First-principles data

| crystal | space group | case | functional | remark | result | measured |
|---|---|---|---|---|---|---|
| CrNbCN | R3m, rhombohedral | - | LDA | - | largest atomic spin magnetic moment 1.545 μB | - |
| BaCaZrTiO6 | F-43m | - | MACE-MPA-0 (machine-learned potential) | - | V/N 13.6 Å3/atom | - |
| Bi2O2Se | R3m | - | PW91 | - | calculated electronic band gap 1.25 eV | - |
| Ta4RuS8 | P-3m1, trigonal | (0001) in-plane biaxial strain of +3% | LDA (VWN) | - | calculated electronic band gap 0.00 eV | - |
| WSSe | R3m, rhombohedral | - | PBE | - | calculated electronic band gap 0.83 eV | WSSe (R3m): optical gap = 1.84 eV (film, 1 layer, photoluminescence band centre) |
| Pb2Zn2S3Se | P3m1, trigonal | - | PET-OMat-S (machine-learned potential) | - | V/N 27.9 Å3/atom | - |
| AgAl3 | P4/mmm, tetragonal | - | PBE | doubtful | Fermi velocity averaged over the Fermi surface 10.95 10⁵ m/s | - |
| zinc-blende BP | - | - | PBE+SOC | - | electron effective mass m* 0.31 mₑ | electron mass = 0.67 m_e (zincblende, 300 K) |
| SrZnSi2O6 | C2/c, monoclinic | - | SevenNet-0 (machine-learned potential) | without LO-TO splitting | highest phonon wavenumber at q = 0 (without LO–TO splitting) 1008 cm-1 | - |
| PbGe | F-43m | - | MACE-MPA-0 (machine-learned potential) | - | isotropic aggregate VP 2.475 km s⁻¹; transverse acoustic velocity vT in polycrystalline form 1.227 km s⁻¹; elastic-constant Debye temperature TD 128.9 K | - |
| YPb3 | Pm-3m, cubic | - | LDA | - | Hill-averaged Poisson ratio 0.393 | - |
| HgIn2Te4 | Ama2, orthorhombic | - | r2SCAN | - | formation energy from the elements -0.40 eV per atom | - |